Simulation summary

formula & symmetry & case & expt. & theory & volume [Å³ per atom] \\
\hline
PbSrSTe & R3m & - & - & DFT (LDA) & 29.9 \\
Fe$_{2}$NiPt & #123 & - & - & SCAN+rVV10 & 12.2 \\
CoLi$_{2}$O$_{2}$Se$_{2}$Sr$_{2}$ & #139 & - & - & DFT-PBEsol & 16.6 \\
GaNb$_{6}$Ti & #38 & - & - & DFT-PBEsol & 17.0 \\
AsLi$_{6}$Sb & #187 & - & - & PET-OMat-S+D3(BJ) (machine-learned potential) & 16.5 \\
CrRh$_{9}$V$_{2}$ & #123 & - & - & DFT-r2SCAN & 13.5 \\
La$_{2}$N$_{2}$Se$_{2}$Ti & #139 & - & - & DFT-PBEsol & 18.2 \\
Sc5CuSe6S2 & R3m & +0.5% biaxial strain in the (0001) plane & - & DFT-r2SCAN & 23.6 \\
ReB3 & R-3m & - & - & rSCAN & 9.1 \\
AsAu$_{3}$BaGe$_{4}$Sr & #25 & - & - & DFT-r2SCAN & 22.4 \\
S$_{2}$W & #187 & P = 0.5 GPa & S2W (R3m) at ambient pressure: volume = 17.74 Å³/atom (diffraction) & rev-vdW-DF2 & 18.3 \\
C$_{5}$Si$_{2}$TiV$_{2}$ & #156 & - & - & mBEEF & 11.3 \\
Ba$_{2}$F$_{6}$Ni & #139 & - & - & MACE-MPA-0 (machine-learned potential) & 15.9 \\
AsTe & #225 & - & - & DFT-HSE06 & 25.0 \\
L12 Ir$_{3}$Nb & - & - & volume = 14.75 Å³/atom (diffraction) & TM & 14.7 \\
O$_{5}$PRu$_{2}$ & #141 & - & - & SCAN+rVV10 & 11.3 \\